First-principles data

1. TiRu2 in I41/amd, (001) surface, 5.9 Å film: GGA-PBEsol specific surface energy 2.64 J/m²
2. zinc-blende GaN: r²SCAN calculated maximum gap around the Fermi energy 2.095 eV, calculated E_LUMO − E_HOMO 2.095 eV [observed: band gap = 3.3 eV (cubic)]
3. TiTaAl4 in Imma, no. 74, neutral vacant titanium site (Va_{Ti}), 24-atom cell, from the pure elements: GGA-PBE (remark: doubtful: it includes the strain energy of another functional's geometry) E_form 1.69 eV
4. ordered InP0.5Sb0.5, (11-20) surface slab, about 8 Å thick (on the ordered crystal's own axes), with N for the outermost P: HSE03 E_vac − EF 4.50 eV
5. CrC in Fm-3m, V substituting for Cr, 1 in 16: PET-OMat-S (machine-learned potential) substitutional energy -1.05 eV
6. ordered W0.5Mo0.5Si2 in C2/m, no. 12, (100) surface, 15.6 Å film: RPBE electronic density of states near the Fermi level (within about 0.2 eV) 0.274 states/eV per atom
7. GaPO4 in I-4, no. 82, (100) surface, 4.9 Å film: GGA-PBE electron affinity 5.05 eV
8. willemite-II Si3N4, substitutional gallium impurity at the silicon site (Ga_{Si}), 1 in 12: GGA-PBEsol lattice parameter a 6.501 Å, mean dopant-site bond length (CN = 4) 1.900 Å, relative change in volume per atom 2.073 %
9. PdNiGe2 in P21/m, no. 11, (010) surface, 5.2 Å film: GGA-PBEsol specific surface energy 1.43 J/m²
10. AlAs, (110) surface, 16.2 Å film: GGA-PBE calculated Eg^dir 1.596 eV [observed: bulk AlAs (cubic, F-43m): smallest direct gap = 2.95 eV]
11. SbAs7 in Pm, no. 6, substitutional germanium impurity at the arsenic site (Ge_{As}) (site 7 of 7), 1 in 28: PBE+D3(BJ) electronic density of states near the Fermi level (within about 0.4 eV) 0.173 states/eV per atom
12. rutile GeO2 in P42/mnm: SCAN (remark: doubtful: it includes the strain energy of another functional's geometry) heat of formation -1.86 eV atom⁻¹ [observed: formation enthalpy = -580.1 kJ/mol, or -2.004 eV/atom (298.15 K)]